Zn6TiO8 (space group Fm-3m), +0.75% uniaxial strain along [111] by PET-OMat-S (machine-learned potential) => mean atomic volume 11 Å^3/atom
tetragonal Ru2IrNi2Al5 (space group P4mm), uniaxial [100] strain of -3% by r²SCAN => mean atomic volume 13 Å^3/atom
tetragonal Pb2MgCrO6 (space group I4/m) by r²SCAN => mean atomic volume 12 Å^3/atom
NaCl-type zinc sulfide by LAK => mean atomic volume 17 Å^3/atom; vs measured: ZnS (P63mc): volume 19.81 Å³/atom (diffraction)
rhombohedral Ca2SeTe (space group R-3m) by r²SCAN => mean atomic volume 29 Å^3/atom
tetragonal Fr5CuO2Po (space group P4/mmm), uniaxial [110] strain of +0.5% by r²SCAN => mean atomic volume 41 Å^3/atom
rhombohedral Na2InAsI6 (space group R3) by PET-OMAD-S (machine-learned potential) => mean atomic volume 38 Å^3/atom
tetragonal Ti4RhPd (space group P4/mmm), biaxially strained by -1% in the (001) plane by GGA-PBEsol => mean atomic volume 15 Å^3/atom
orthorhombic CH3Cl (space group Cmc2_1), external pressure of 3 GPa by HSE06+D3 => mean atomic volume 10 Å^3/atom
rhombohedral In3Al2As5 (space group R3m), uniaxial [0001] strain of +4.5% by HSE => mean atomic volume 27 Å^3/atom
rhombohedral Cd3BeSe4 (space group R3m) by HSE12s => mean atomic volume 26 Å^3/atom
GaAl3N3As (space group Cm), at 4 GPa by LDA => mean atomic volume 13 Å^3/atom
tetragonal CsRbGeBr4 (space group I4mm), biaxially strained by +1% in the (110) plane by r²SCAN => mean atomic volume 38 Å^3/atom
tetragonal CuHg2AlTe4 (space group I-4) by GGA-PBEsol => mean atomic volume 30 Å^3/atom
trigonal Sc2Pt3Zn (space group P-3m1) by r²SCAN => mean atomic volume 17 Å^3/atom
tetragonal LiBeP (space group P4/nmm), uniaxial [001] strain of +0.75% by GGA-PBEsol => mean atomic volume 13 Å^3/atom; vs measured: unstrained LiBeP (P4/nmm): volume 13.15 Å³/atom (diffraction)